First-principles data

* CuPt-ordered InGaSb2 [#160]: DFT (PBE) (remark: doubtful) elastic constant C44 17.98 GPa, Poisson's ratio (Hill average) 0.304, longitudinal speed of sound in a polycrystal 3.440 km/s, transverse speed of sound in a polycrystal 1.824 km/s, elastic Debye temperature 188.6 K
* Co1 Si1 V1 [#216]: DFT-LDA elastic constant C44 121.9 GPa
* O6 Sn1 Sr2 Zr1 [#123]: DFT (PBEsol) elastic constant C44 78.40 GPa, highest zone-centre vibration of the computed cell 808.4 cm⁻¹, Poisson's ratio (Hill average) 0.259, longitudinal speed of sound in a polycrystal 7.020 km/s, transverse speed of sound in a polycrystal 4.006 km/s, elastic Debye temperature 553.1 K
* Cu1 In1 S1 Se1 [#156]: PET-MAD-S 1.6 (machine-learned potential) elastic constant C44 12.69 GPa, Poisson's ratio (Hill average) 0.362, longitudinal speed of sound in a polycrystal 4.092 km/s, transverse speed of sound in a polycrystal 1.901 km/s, elastic Debye temperature 224.1 K
* InGaS3 [R3c]: PET-OMAD-S (machine-learned potential) elastic constant C44 15.27 GPa
* SnGeSeTe [R3m]: PET-MAD-S 1.6 (machine-learned potential) (remark: doubtful: it relaxed to a cell whose proportions differ from the given one's by over 8%) elastic constant C44 27.15 GPa, Poisson's ratio (Hill average) 0.228, longitudinal speed of sound in a polycrystal 2.990 km/s, transverse speed of sound in a polycrystal 1.776 km/s, elastic Debye temperature 191.8 K
* Zr4Ti4N5 [P-4m2]: PET-MAD-S 1.6 (machine-learned potential) elastic constant C44 114.8 GPa, Poisson's ratio (Hill average) 0.233
* YAlO3 [R32]: MACE-MPA-0 (machine-learned potential) elastic constant C44 68.88 GPa, highest zone-centre vibration of the computed cell 676.2 cm⁻¹, Poisson's ratio (Hill average) 0.311, longitudinal speed of sound in a polycrystal 7.679 km/s, transverse speed of sound in a polycrystal 4.024 km/s, elastic Debye temperature 589.9 K; vs observed: YAlO3 (Pnma): longitudinal speed of sound = 8.13 km/s (at room temperature, from the elastic moduli and density); YAlO3 (perovskite structure, Pnma): transverse speed of sound = 4.57 km/s (polycrystal)
* Cd1 Hg1 Te2 [#115]: Stillinger-Weber (force field) elastic constant C44 20.36 GPa, Poisson's ratio (Hill average) 0.323, longitudinal speed of sound in a polycrystal 3.059 km/s, transverse speed of sound in a polycrystal 1.565 km/s, elastic Debye temperature 161.3 K
* Al2 P1 Sb1 [#156]: MACE-MPA-0 (machine-learned potential) elastic constant C44 30.69 GPa
* Cr2 N1 P3 W2 [#156]: PET-OMat-S (machine-learned potential) elastic constant C44 129.8 GPa, highest zone-centre vibration of the computed cell 464.2 cm⁻¹, energy of mixing from WCrN2 and WCrP2 in the P3m1 structure 133.5 meV/atom, Poisson's ratio (Hill average) 0.255, longitudinal speed of sound in a polycrystal 5.819 km/s, transverse speed of sound in a polycrystal 3.337 km/s
* Mg2Zn3O5 [R3m]: MACE-MPA-0+D3(BJ) (machine-learned potential) elastic constant C44 36.51 GPa